Simulation summary

compound & symmetry & system & functional & remark & result & lab value \\
\hline
rutile GeO2 & P42/mnm & neutral Ge vacancy, 24-atom cell, O-rich & r²SCAN & doubtful & energy of formation 6.70 eV & - \\
TaVC2 & P4/mmm & (110) surface, 4.3 Å film & PET-OMAD-S (machine-learned potential) & - & surface formation energy 1.62 J/m2 & - \\
CoNiSi4 & P4/mmm & neutral Si vacancy, 24-atom cell & PBEsol & - & average nearest-neighbor outward relaxation at the defect site -0.006 Å; maximum host-atom displacement 0.048 Å & - \\
beta-La (001) surface & - & 20.6 Å thick film & r²SCAN & - & surface formation energy 0.74 J/m2 & - \\
Ga2AlAs3 (010) surface & Imm2, #44 & 18.3 Å thick film & revTPSS & - & valence band maximum below the vacuum level 5.13 eV & - \\
Ta2VC3 & C2/c & (010) surface, 9.3 Å film & PBEsol & - & WF 4.26 eV & - \\
NiSi3P4 & Fmm2, #42 & neutral antisite P on the Ni sublattice (PNi), +0.75% biaxial (110) strain, 32-atom supercell, elemental reference states & PBEsol & - & energy of formation 3.70 eV & - \\
MgZnGeSiN4 & P1, #1 & - & PET-OMat-S (machine-learned potential) & - & transverse elastic wave velocity in the polycrystal 4.686 km s⁻¹; elastic Debye temperature θD 690.5 K & - \\
InGaSe2 & P-3m1 & sheet, 2 layers & HSE06@PBE & - & calculated Eg 1.73 eV & - \\
Sb2Se3 & Pnma, #62 & nanosheet, layer number N = 1 & PBE+D3(BJ) & - & cleavage energy 0.54 J/m2 & - \\
Fe2TeO6 (001) surface & P42/mnm, #136 & 17.9 Å thick film & PBE & not the ground state & electron affinity (EA) 5.36 eV & - \\
Ti5VO10 & Amm2, #38 & N replacing O (N_O) (site 1 of 6), N doping level: 10% & vdW-DF-C09 & - & mean density of states in a window of roughly ±0.4 eV centred on EF 0.441 states/eV per atom; spin polarisation near the Fermi level 23.41 %; total spin magnetic moment of the cell 2.365 Bohr magnetons; max. atomic spin moment ms 1.923 Bohr magnetons & - \\
CuO & - & (101) film, about 8 Å thick, with S for the outermost O & PBE+D4 & - & WF 5.27 eV & - \\
Mg3Al2Cd2 & Cm, #8 & - & LDA & - & mean density of states in a window of roughly ±0.4 eV centred on EF 0.381 states/eV per atom; formation energy referenced to the C2/m phases of Mg3Al4 and Mg3Cd4 27.91 meV/atom & - \\
Li5NCl2 (11-20) surface & R-3m, #166 & 5.4 Å thick film & HSE06 & - & valence band maximum below the vacuum level 3.78 eV & - \\
ZnAl2 & Immm & (001) surface, 4.2 Å film & PBE+D3 & - & mean density of states in a window of roughly ±0.2 eV centred on EF 0.446 states/eV per atom & - \\
Hf2Ti2C3N & R-3m, #166 & - & PBEsol & - & mean density of states in a window of roughly ±0.4 eV centred on EF 0.227 states/eV per atom & - \\
YCrO3 & Pnma & (100) surface, 8.3 Å film & PBEsol & not the ground state & average nearest-neighbor distance 1.976 Å; separation of the film's two opposite outermost atomic planes 7.297 Å; smallest interatomic separation 1.860 Å & - \\
WMoS4 & Cm & sheet, 1 layer & PET-OMAD-S+D3(BJ) (machine-learned potential) & - & formation energy -0.90 eV per atom & - \\
Mn2PAsS6 & - & sheet & PBE & - & max. atomic spin moment ms 1.984 Bohr magnetons & - \\
KFe2As2 (101) surface & I4/mmm, #139 & 7.1 Å thick film & PBE & - & magnetic moment 0.66 Bohr magnetons per atom & - \\
Si4Sn3Ge & P-43m, #215 & neutral Sn interstitial (Sn_i), 32-atom simulation cell & LDA & - & mean density of states in a window of roughly ±0.4 eV centred on EF 0.279 states/eV per atom & - \\
PbSe & Cmcm & sheet, 4 layers & HSE06@PBE & - & valence band maximum below the vacuum level 4.75 eV & - \\
claudetite (As2O3) & P21/c, #14 & nanosheet, layer number N = 1 & PBE+D3(BJ) & - & average nearest-neighbor distance 1.819 Å; vertical distance between the top and bottom atoms 3.994 Å; cell length a 4.552 Å; lattice constant b 6.824 Å & - \\
SiC & I4/mmm & neutral Si-on-C antisite, under +2% of biaxial strain in the (001) plane, 32-atom cell & MS2 & - & mean density of states in a window of roughly ±0.4 eV centred on EF 0.139 states/eV per atom & - \\
Ca & - & (110) film, about 10 Å thick, with Ba for the outermost Ca & PBEsol & - & mean density of states in a window of roughly ±0.2 eV centred on EF 1.565 states/eV per atom & - \\
WS2 & P63/mmc, #194 & nanosheet, layer number N = 1 & PBEsol & - & valence band maximum below the vacuum level 5.70 eV & WS2 (R3m): ionisation energy 5.74 eV (film, 1 layer) \\
Li2In2SeS3 & C2, #5 & neutral vacant Se site (VSe), 48-atom supercell, referenced to the pure elements & PET-MAD-S 1.6 (machine-learned potential) & - & energy of formation 2.38 eV & - \\
Ni2GeNb (100) surface & Pmmn, #59 & 4.0 Å thick film & PBEsol & - & WF 4.37 eV & - \\
Hf3TiO8 (010) surface & Immm, #71 & 10.1 Å thick film & optB88-vdW & - & electron affinity (EA) 5.09 eV & - \\
HgBe3S4 & Cm, #8 & Ga replacing Be (GaBe) (site 1 of 3), Ga doping level: 16.7% & PBE & - & cell length a 14.03 Å; lattice constant b 3.662 Å; c-axis lattice parameter 6.320 Å; mean dopant–neighbour distance over the 4 closest atoms 2.454 Å; change in average atomic volume 6.085 % & - \\
HfTeO5 & Pnma, #62 & - & LDA & doubtful & harmonic average of the effective mass of holes over crystal directions 1.744 m0 & - \\